First-principles data

DFT-PBE predicts that CaPbPt6O8 (space group Pm-3) has an average volume per atom of 12.9 A^3/atom.
DFT-PBE gives paratellurite (TeO₂) an average volume per atom of 15.5 A^3/atom. Measurements on it find a volume of 14.70 Å³/atom (diffraction).
EAM (force field) gives WMo6 (space group Fmmm) an average volume per atom of 15.7 A^3/atom.
MACE-MPA-0 (machine-learned potential) predicts that Ga2AlInAsSb3 (space group Cm) has an average volume per atom of 29.6 A^3/atom.
r2SCAN+D3(BJ) predicts that Mo₂VReS₈ (space group Pmm2, no. 25) has an average volume per atom of 17.3 A^3/atom.
r2SCAN+D3(BJ) predicts that Ga₂AlBAs₄ (space group Pmm2, no. 25) has an average volume per atom of 24.0 A^3/atom.
PET-OMat-S (machine-learned potential) predicts that CoZnSiO4 (space group Imma) has an average volume per atom of 10.1 A^3/atom.
MACE-MPA-0 (machine-learned potential) gives Nb₂O₅ (space group Pmmn, no. 59) an average volume per atom of 14.7 A^3/atom. Experiment gives Nb2O5 (C2/c) a volume of 11.91 Å³/atom (diffraction).
GFN1-xTB (tight binding) predicts that cubic TiO₂ (space group Fm3̄m, no. 225) has an average volume per atom of 9.0 A^3/atom. Measurements on TiO2 (P42/mnm) find a volume of 10.38 Å³/atom (diffraction).
revPBE gives FeMgO₂ (space group C2/m, no. 12) (remark: not the ground state) an average volume per atom of 10.1 A^3/atom.
DFT-PBEsol predicts that CdZnSSe (space group P3m1) (+0.75% biaxial strain in the (0001) plane) has an average volume per atom of 23.8 A^3/atom.
DFT (LDA) predicts that CeYCo4Si4 (space group C2/m) has an average volume per atom of 14.2 A^3/atom.